Computed values

When TiWC2 (space group I41/amd, tetragonal) is calculated with r2SCAN, the crystal density is 10.47 g/cm3, the decomposition energy ΔE_d (compound minus competing phases) is 111 meV per atom, the E_coh per atom is 7.47 eV atom⁻¹ and the total density of states (TDOS) at E_F is 0.38 per eV per atom.

We ran r2SCAN on RbK2Y3Pt12 (space group P-3m1, trigonal) and found that its net magnetic moment μ is 0.0 μB per atom.

We ran r2SCAN on yttrium oxyiodide (YOI) (space group P4/nmm, tetragonal) and found that its elastic shear modulus is 19 GPa and its modulus of elasticity in tension is 46 GPa.

When delafossite copper aluminum oxide (space group R-3m, rhombohedral) is calculated with an optimally tuned hybrid (PBE-based, with a spin-orbit correction), the min. direct gap minus E_g (optimally tuned hybrid DFT) is 0.46 eV.

When Bi16O23 (space group P1) (no spin) is calculated with r2SCAN, the atomic volume is 17 A^3/atom.

When arsenic on the selenium site (As_Se) in LiCuAl2Se2S2 (space group C2, monoclinic) is calculated with r2SCAN, against HSE06's band edges, the donor CTL below the CB minimum is 2.79 eV, the acceptor ionisation energy (E_A − E_V) is 1.44 eV, the distance of the deepest charge transition level from the closer band edge is 1.44 eV, the acceptor PL peak energy is 1.52 eV and the classical barrier for nonradiative carrier capture is 1.68 eV.

We ran r2SCAN on the (101) surface of AlNbReO6 (space group Cmmm) and found that its E_surf is 1.5 J/m^2.

We ran r2SCAN on Cs7Pd12S16 (space group Pmm2, orthorhombic) and found that its crystal density is 4.66 g/cm3, its decomposition energy ΔE_d (compound minus competing phases) is 23 meV per atom, its E_coh per atom is 3.72 eV atom⁻¹ and its total density of states (TDOS) at E_F is 0.52 per eV per atom.

We ran r2SCAN+U+rVV10 on Ni(HNO3)(NO3)2 (space group P1) and found that its calculated direct band gap is 3.41 eV.

When Ca3Dy2O6 (space group C2/m, monoclinic) is calculated with r2SCAN, the crystal density is 5.44 g/cm3 and the decomposition energy ΔE_d (compound minus competing phases) is 94 meV per atom.

We ran r2SCANh on Cu15PdGa16Se16S15I (space group P1, triclinic) and found that its calculated band gap E_g is 1.4 eV.

When Ba3V6O17(O2) (space group P1, triclinic) is calculated with r2SCAN, the crystal density is 3.95 g/cm3, the decomposition energy ΔE_d (compound minus competing phases) is 31 meV per atom and the E_coh per atom is 5.86 eV atom⁻¹.

In experiments on InAs (F-43m), the band gap is 0.36 eV. We ran HSE06+D3 on InAs (space group R3m) and found that its calculated band gap E_g is 0.6 eV.

We ran PBEsol on Ti2AgC (space group P-3m1) and found that its atomic volume is 14 A^3/atom.

When CsNb2O4 (space group Pmmn, orthorhombic) is calculated with r2SCAN, the maximum local magnetic moment is 0.15 μ_B, the μ_0M_s is 0.00 T and the spin polarization ratio at the Fermi energy (absolute value) is 88 %.

We ran r2SCAN on Pd4Pt4Sn (space group I4/mmm) and found that its elastic shear modulus is 55 GPa and its modulus of elasticity in tension is 152 GPa.